DFT (PBEsol) gives As₂Ga₃P (space group Pmm2, orthorhombic) (+2% biaxial strain in the (100) plane) an effective mass of electrons of 0.04 m0.

DFT (PBE) gives ordered Si₁.₅Ge₁.₅N₄ (space group Pm, monoclinic) (+2.4% biaxial strain in the (001) plane, other dimensions held) a calculated band gap Eg of 2.55 eV.

DFT (PBEsol) gives PbVNSb (space group P3m1) an E_f of -0.26 eV per atom.

DFT (PBE) predicts that CN₃NbW₃ (space group Cm, monoclinic) (-1.5% biaxial strain in the (001) plane) has a largest Nb–ligand distance in the first coordination shell of 2.216 Å and a strain along the (001) plane normal of 0.923 %.

DFT (PBE) predicts that antifluorite magnesium stannide (space group Fm3̄m, cubic) (+1.5% shear strain between [001] and [110]) has a D(E) averaged from about 0.2 eV below to about 0.2 eV above EF of 0.092 states/eV per atom, an energy relative to the unstrained structure of 0.550 meV atom⁻¹ and a τ_shear of 0.435 GPa.

PBE0@PBE predicts that magnesium cadmium zinc selenide (Mg₃CdZn₂Se₆) (space group P3m1, trigonal) has a calculated band gap Eg of 2.90 eV.

DFT (PBEsol) gives L11 PdPt (space group R3̄m, rhombohedral) (-3% biaxial strain in the (0001) plane) a strain along the (0001) plane normal of 3.285 %.

Experimentally, YN (Fm-3m) has a formation enthalpy of -71.5 kcal/mol, or -1.55 eV/atom (fcc, 298 K). DFT-LDA predicts that B1 yttrium nitride has an E_f of -2.09 eV per atom.

DFT-LDA gives Pb2ZnSe2Te (space group Immm) (remark: doubtful: it includes the strain energy of another functional's geometry) an E_f of -0.34 eV per atom.

GFN1-xTB (tight binding) predicts that C₃Ge₂Si₅ (space group Imm2, orthorhombic) (+2% uniaxial strain along [001]) (remark: doubtful: it relaxed to a cell whose proportions differ from the given one's by over 8%) has a volume of 15.1 Å^3/atom.

DFT (PBEsol) gives Ti3Pd3Ga2B (space group Amm2) (on the lattice of Ti3Ni3Ga2B) a ⟨dNN⟩ of 2.372 Å and a mean first-shell distance at the Pd site of 2.497 Å.

PET-OMat-S+D3(BJ) (machine-learned potential) gives MoWS4 (space group P-6m2) (-0.5% biaxial strain in the (0001) plane) a lowest optical phonon frequency at Γ (imaginary shown as negative) of 25.52 cm-1.

DFT (PBE) predicts that O₂PtS₂Sr₂ (space group Imm2, orthorhombic) (-0.5% uniaxial strain along [001]) has a largest O–ligand distance in the first coordination shell of 2.107 Å and an average lateral strain of 0.109 %.

r2SCAN meta-GGA gives ordered Ga₀.₅In₀.₅As₀.₂₅Sb₀.₇₅ (space group Pm, monoclinic) (-3% biaxial strain in the (100) plane, other dimensions held) (remark: doubtful: the gap is so narrow that the bands may be crossed or inverted) a calculated band gap Eg of 0.12 eV.

revPBE predicts that ordered Ga₀.₅Al₀.₅Sb (space group P4̄m2, tetragonal) has a calculated lowest direct band-gap energy E_dir of 0.437 eV.

DFT-LDA gives a sheet of ordered CdS₀.₅Se₀.₅ an effective mass of electrons of 0.51 m0.

As measured, INaO3 (Pnma) has a formation enthalpy of -482 kJ/mol (298 K). SevenNet-l3i5 (machine-learned potential) gives INaO₃ (space group P2₁3, cubic) an E_f of -0.94 eV per atom.

DFT (PBEsol) gives thallium vanadium selenide (Tl₃VSe₄) (space group I4̄3m, cubic) (-3% biaxial strain in the (001) plane) a mass per unit volume of 7.571 g cm⁻³, a ⟨dNN⟩ of 2.576 Å, a distance from selenium to the closest atom in its first coordination shell of 2.271 Å, a largest Se–ligand distance in the first coordination shell of 2.271 Å and a strain along the (001) plane normal of 2.099 %.

r2SCAN meta-GGA gives a sheet of Ga₆S₃Se₂Te (+1.6% uniaxial strain along a shortest lattice vector) (remark: doubtful) an E_vac − E_CBM of 4.05 eV.

DFT (PBE) predicts that rhenium iron carbide (Re₂Fe₂₁C₆) (space group Fm3̄m, cubic) has an E_f of 0.03 eV per atom.

Measurements on Ga (Cmcm) find a volume of 18.63 Å³/atom (220 K, diffraction). DFT (PBEsol) gives Ga (space group Fm-3m) a volume of 17.7 Å^3/atom.

Stillinger-Weber (force field) gives Cd₃Se₂Te₄Zn₃ (space group P3m1, trigonal) (+3% uniaxial strain along [1-100]) a volume of 29.2 Å^3/atom.

CHGNet 0.3.0 (machine-learned potential) predicts that CoZnO2 (space group P1) has a Voigt–Reuss–Hill shear modulus of 24.29 GPa, an aggregate Young's modulus Y (VRH) of 67.29 GPa, a maximum zone-centre vibrational frequency of the computational cell of 441.8 cm-1, a Poisson's ratio (Voigt–Reuss–Hill average) of 0.385, a longitudinal acoustic velocity (polycrystalline average) of 4.974 km s⁻¹ and a S-wave velocity of the polycrystalline material of 2.151 km s⁻¹.

DFT-LDA gives CoFe (space group Pm-3m) (remark: doubtful: it includes the strain energy of another functional's geometry) an E − E(P6̄m2) of 90.23 meV atom⁻¹.

Measurements on unstrained PtS2 (Cd(OH)2 type, P-3m1) find a = 3.543, c = 5.039 Å (293 K, X-ray powder diffraction). Measurements on unstrained PtS2 (P-3m1) find a density of 7.66 g/cm³ (298 K). PBE+D3(BJ) predicts that PtS2 (space group P-3m1) (-0.5% uniaxial strain along [11-20]) has a lattice constant a of 3.579 Å, a cell parameter along the c axis of 4.684 Å, a mass per unit volume of 8.313 g cm⁻³, a ⟨dNN⟩ of 2.390 Å, a distance from sulfur to the closest atom in its first coordination shell of 2.390 Å and a largest S–ligand distance in the first coordination shell of 2.393 Å.

DFT (PBE) predicts that ordered SrHf₀.₅Zr₀.₅O₃ (space group Amm2, orthorhombic) (remark: without LO-TO splitting) has a top zone-centre optical mode of 759 cm-1.

PBE+D3(BJ) gives Bi₂SbTe₃ (space group P3m1, trigonal) (+1% biaxial strain in the (0001) plane) a volume of 33.0 Å^3/atom.

PET-OMat-S (machine-learned potential) gives H-phase AlCTi₂ (at 9 GPa) a lowest optical phonon frequency at Γ (imaginary shown as negative) of 100.8 cm-1.

DFT (PBE) gives hafnium tantalum molybdenum carbide (HfTaMoC₃) (space group C2/c, monoclinic) (+2% uniaxial strain along [010], other dimensions held) a ⟨dNN⟩ of 2.231 Å, a distance from carbon to the closest atom in its first coordination shell of 2.219 Å and a largest C–ligand distance in the first coordination shell of 2.320 Å.

DFT (PBE) predicts that ordered ZnSe₀.₅Te₀.₅ (space group R3m, rhombohedral) (-2% biaxial strain in the (0001) plane) has a volume of 25.8 Å^3/atom.

TPSS gives Fe2CoNi (space group Pmmm) a magnetic moment per atom of 1.82 Bohr magnetons per atom.

PET-OMAD-S (machine-learned potential) gives ScBiO2Te (space group I4mm) (-2% biaxial strain in the (110) plane) an energy relative to the unstrained structure of 8.615 meV atom⁻¹ and an average in-plane stress (tensile positive) of -3.898 GPa.